Computed values

Formula, Space group, Functional, Volume [Å³/atom], lab value
K2GeF6, P-3m1, PET-MAD-S 1.6 (machine-learned potential), 13.9, volume = 14.13 Å³/atom (diffraction)